First-principles data

C10H14O4Pt [P-1], +1% biaxial strain in the (001) plane, other dimensions held by r2SCAN+rVV10 => elastic strain energy 0.213 meV/atom, average in-plane normal stress (+ tensile, − compressive) 0.305 GPa
Al2 Co6 Ir1 Ni3 [P3m1, No. 156] by PBEsol+SOC => average DOS within approximately ±0.4 eV of the Fermi level 1.262 states/eV per atom, max. atomic spin moment m$_{s}$ 1.635 μB, largest single-atom μ$_{orb}$ (magnitude) 0.099 μB
Mg2ZrSnO6 [R3] by MACE-MPA-0 (machine-learned potential) => lowest ω$_{opt}$(Γ) (< 0 if imaginary) 177.8 cm⁻¹
Al5 As1 Ga1 N5 [P1, No. 1] by PBEsol => E$_{form}$ -0.94 eV atom⁻¹
Ge1 Si1 Ti2 V2 [I4mm, No. 107] by PET-OMat-S (machine-learned potential) => lowest ω$_{opt}$(Γ) (< 0 if imaginary) 137.4 cm⁻¹
C$_{20}$H$_{20}$S$_{2}$ [P-1, No. 2], at 2 GPa by evGW0@r2SCAN => theoretical band gap 4.41 eV
Mn1 O6 Pd1 Pt1 [P312, No. 149] by r2SCAN+rVV10 => volume 11.1 Å³/atom
Be4 Cd1 Te5 [P3m1, No. 156] by r2SCAN => conduction-band effective mass 0.66 m_e
S4 Te2 V2 Zr1 [P-3m1, No. 164] by rev-vdW-DF2 => E$_{form}$ -1.00 eV atom⁻¹
Cd1 Hg1 S1 Te1 [P3m1, No. 156], +1.5% biaxial strain in the (11-20) plane, other dimensions held by LDA => elastic strain energy 4.579 meV/atom, average in-plane normal stress (+ tensile, − compressive) 1.642 GPa
Ag6 In1 Mg5 [Immm, No. 71] by r2SCAN => B$_{0}$ 74 GPa
zinc metasilicate (ZnSiO$_{3}$) [R3c, No. 161] by PBEsol => calculated density 5.566 g/cm³, mean nearest-neighbour distance 1.824 Å, unit cell dimension a 4.858 Å, cell parameter along the c axis 12.39 Å, Si-site bond length averaged over the 6 nearest neighbours 1.809 Å [measured: ZnSiO3 (ilmenite, R-3): density = 5.253 g/cm³ (X-ray density, powder X-ray diffraction)]
TiAl2 [Cmmm] by r2SCAN => volume 15.7 Å³/atom [measured: volume = 16.09 Å³/atom (diffraction)]
Al5 Co1 Mn4 [P4/mmm, No. 123], +1% biaxial strain in the (001) plane by WC => magnetic moment 0.93 μB/atom
VPd3 [Pm-3m] by MEAM (force field) => longitudinal wave velocity of the polycrystalline aggregate 5.380 km/s, speed of sound (shear waves, polycrystal) 2.463 km/s, elastic Debye temperature θ$_{D}$ 339.1 K [measured: VPd3 (I4/mmm): longitudinal speed of sound = 5.14 km/s (by ultrasonic measurement, on a polycrystal), transverse speed of sound = 2.66 km/s (by ultrasonic measurement, on a polycrystal)]
VCoNiSi3 [R3m], +0.75% uniaxial strain along [1-100] by PBEsol => volume 12.9 Å³/atom